Calculated properties

monoclinic La2Pt4B in P2_1/m, monoclinic, (10-3) slab / r2SCAN / work function: 3.62 eV
tetragonal RbLiZn2O3 in P4_2/mnm, tetragonal / r2SCAN+rVV10 / STH level depth: 1.15 eV / self-trapping energy of the hole polaron: 0.31 eV
Y5GeS4 in I4/m / r2SCAN+rVV10 / shear modulus G: 58 GPa / tensile modulus: 144 GPa
monoclinic PrZnAl in C2/m, monoclinic / r2SCAN / shear modulus G: 44 GPa / tensile modulus: 106 GPa
rhombohedral LiHf2Al3 in R-3m, rhombohedral / r2SCAN / degree of current spin polarization (negative when minority-spin dominated): 0.00 % / lowest plasma frequency ωp along any direction: 2.57 eV / largest principal plasma frequency: 3.09 eV / resistivity–mean free path product: 25.2 10⁻¹⁶ Ω m² / minimum ρλ over the transport axes: 23.1 10⁻¹⁶ Ω m² / resistivity–mean free path product along the least favorable axis: 30.6 10⁻¹⁶ Ω m²
monoclinic La4Au in C2/m, monoclinic / PBEsol / cell volume per atom: 31.0 Å³ per atom
PbSn15S32 in R-3m / r2SCANh / net spin moment: 0.00 μ_B/atom
magnesite (MgCO3) / DD-r2SCANH / DD-r2SCANH minimum direct gap minus fundamental gap: 0.43 eV
tetragonal CuGa7As6Te2 in P-4m2, tetragonal / HSE06 / computed direct band gap: 0.85 eV
LuY3In4(AsO4)8 in I-42m / B3LYP / formation energy: -1.98 eV per atom
rhombohedral Zn3In2Se6 in R3, rhombohedral / r2SCAN+rVV10 / net spin moment: 0.00 μ_B/atom
monoclinic Nb3WMo6 in P2_1/m, monoclinic / RPBE / H adsorption energy (RPBE): -0.75 eV / N adsorption energy (RPBE): -1.79 eV / hydrogen adsorption energy minus nitrogen adsorption energy calculated with the RPBE functional: 1.039 eV
moncheite (PtTe2) / optB86b-vdW / computed band gap: 0.00 eV [experiment: PtTe2 (1T monolayer, P-3m1): band gap = 0.51 eV (monolayer, film, scanning tunneling spectroscopy)]
hexagonal RbScO2 in P6_3/mmc, hexagonal / r2SCAN / shear modulus G: 63 GPa / tensile modulus: 158 GPa
monoclinic Pd8Ge2P in C2/m, monoclinic / r2SCAN / computed band gap: 0.00 eV
InSn4Bi in C2/m / r2SCAN / ρ_calc: 7.79 g/cc / E_compound − E_competing phases: 219 meV/atom / cohesive energy Ec: 2.76 eV per atom / density of states at the Fermi level: 0.48 per eV per atom